Calculated properties

At the PBE level, rhombohedral ordered ScIn₀.₅Al₀.₅O₃ [R3, No. 146] (biaxial ε∥ = +2%, (0001) plane) shows a V/N of 11.6 Å^3/atom.
At the GW (G0W0 from PBE) level, cubic RbO₄Cl [F4̄3m, No. 216] shows a computed minimum direct band gap of 8.444 eV.
According to PBE, Cu3Au-type TiPt₃ (at the lattice parameters of TiAl₃) (remark: doubtful) has an electronic density of states near the Fermi level (within about 0.2 eV) of 0.373 states/eV per atom.
According to PBE+D3(BJ), simple cubic Si has a V/N of 15.5 Å^3/atom. In the lab, Si (Fd-3m) shows a volume of 20.02 Å³/atom (diffraction).
At the SevenNet-0 (machine-learned potential) level, tetragonal yttrium niobium oxide (YNbO₄) [P4̄m2, No. 115] (pressure: 20 GPa) (remark: doubtful) shows a V/N of 10.6 Å^3/atom. When YNbO4 (C2/c) at ambient pressure is measured, the volume is 12.22 Å³/atom (diffraction).
At the PBEsol level, rhombohedral SrZrPt₂Bi₂ intermetallic [R3m, No. 160] shows an a-axis lattice constant of 4.670 Å, a unit-cell parameter c of 23.98 Å, a ρ of 10.85 g/cm³, a mean nearest-neighbour distance of 2.777 Å, a shortest Sr–X distance (X in the first shell) of 3.050 Å and a longest Sr bond length in the first coordination shell of 3.402 Å.
At the PBEsol level, rhombohedral cadmium tin oxide (CdSnO₃) [R32, No. 155] shows an effective mass of electrons of 0.15 m₀.
At the PBEsol level, tetragonal aluminum zirconium niobium oxide (AlZr₂NbO₈) [I4̄, No. 82] (uniaxial strain ∥ [001]: -3%, transverse dimensions constant) shows a computed minimum direct band gap of 3.045 eV.
At the PBEsol level, B2 MgLu [Pm-3m] shows an electronic density of states near the Fermi level (within about 0.2 eV) of 1.108 states/eV per atom and a ⟨vF⟩ of 3.641 10⁵ m/s.
At the rev-vdW-DF2 level, monoclinic zirconium platinum selenide (ZrPtSe₄) [P2/m, No. 10] shows an E_form of -0.79 eV/atom.
At the MACE-MPA-0 (machine-learned potential) level, tetragonal potassium lanthanum tin oxide (KLaSn₂O₆) [I4̄2m, No. 121] (biaxial ε∥ = -0.75%, (001) plane) shows a total energy per atom referenced to zero strain of 1.185 meV/atom and an average in-plane normal stress (+ tensile, − compressive) of -1.881 GPa.
According to PBEsol, a sheet of SnGeSe4 (+1.2% biaxial strain in its plane) has a conduction band minimum below the vacuum level of 5.57 eV.
At the PBEsol level, rhombohedral GeSi₆C₇ [R3m, No. 160] shows a mh* (harmonic average over directions) of 0.615 m₀.
At the r2SCAN level, cubic rubidium silver fluoride (RbAgF₃) [Pm3̄m, No. 221] shows an electronic density of states near the Fermi level (within about 0.2 eV) of 0.282 states/eV per atom, a polycrystalline shear modulus in the Voigt-Reuss-Hill approximation of 20.91 GPa, a Hill-averaged Young's modulus of 56.96 GPa, a C11 of 107.3 GPa, a C12 of 49.41 GPa and a C44 of 16.79 GPa.
According to B3LYP+D3(BJ)-ATM, rhombohedral Ba₂BiTaO₆ (+1.6% equibiaxial strain in (0001), other strain components zero) has a computed bandgap energy of 4.07 eV. As measured, Ba2BiTaO6 (R-3) has a band gap of 3.2 eV (film, 40 nm, optical absorption).
At the r2SCAN level, hexagonal Mg2Ni [P6222] (+2.4% biaxial strain in the (10-10) plane, other dimensions held) shows an electronic density of states near the Fermi level (within about 0.4 eV) of 0.510 states/eV per atom.